Simulation summary

[DFT (r2SCAN)] CaAl2 (R-3m), on the lattice of CaSn2: DOS within ~0.2 eV of E_F = 0.939 states/eV per atom, average v_F = 4.286 10⁵ m/s
[DFT-LDA] hexagonal YIr3Si2 (P6/mmm, No. 191): DOS within ~0.2 eV of E_F = 0.306 states/eV per atom
[HSE06+D3(BJ)] C17H22B10 (P-1), at 1.5 GPa: calculated lowest direct band-gap energy E_dir = 2.730 eV
[DFT (r2SCAN)] trigonal TiVCSi (P-3m1, No. 164), -1.6% uniaxial strain along [0001]: average strain perpendicular to the loading direction = 0.491 %
[DFT (PBEsol)] tetragonal KNi2S2 (I4/mmm, No. 139): unit cell dimension a = 3.739 Å, lattice constant c = 12.28 Å, ρ = 4.267 g cm⁻³, ⟨d_NN⟩ = 2.427 Å; vs lab value: a = 3.791, c = 12.829 Å (diffraction)
[DFT (r2SCAN)] cubic Cs2RbCrF6 (Fm-3m, No. 225): B_0 = 39 GPa
[HISS] triclinic C6H8O4 (P1, No. 1), at 4 GPa (remark: doubtful): average electron effective mass = 2.07 m_0
[TASK] tetragonal CFN (I4mm, No. 107) (remark: doubtful): directionally averaged hole effective mass (harmonic mean) = 4.574 m_0
[DFT (r2SCAN)] orthorhombic Cs2ZnClI3 (Immm, No. 71), on the lattice of Cs2CdClI3: directionally averaged hole effective mass (harmonic mean) = 3.856 m_0
[vdW-DF-C09] rhombohedral Ca2Co3Au (R-3m, No. 166): total magnetic moment per atom = 0.59 μ_B/atom
[vdW-DF-cx] cubic Ag3PS4 (P-43m, No. 215): longitudinal sound velocity v_l (polycrystalline) = 4.028 km/s, v_t (polycrystal) = 1.532 km/s, Debye temperature (elastic) = 185.6 K
[DFT (r2SCAN)] rhombohedral Pb3Cd2Se5 (R-3m, No. 166): volume = 26.8 Å³ per atom
[hybrid DFT (HSE06)] TaMoCo8Al2 (P3m1) (remark: doubtful): heat of formation = -0.15 eV per atom
[DFT (r2SCAN)] cubic Co13Sn3 (Pm-3m, No. 221): DOS within ~0.4 eV of E_F = 0.733 states/eV per atom, spin polarisation near the Fermi level = -58.20 %, largest on-site spin moment = 2.133 Bohr magnetons
[DFT (r2SCAN)] trigonal Mg4Cd2STe5 (P3m1, No. 156): heat of formation = -0.83 eV per atom
[r²SCAN+rVV10] monoclinic Sn2TaTe6 (C2/m, No. 12): heat of formation = -0.22 eV per atom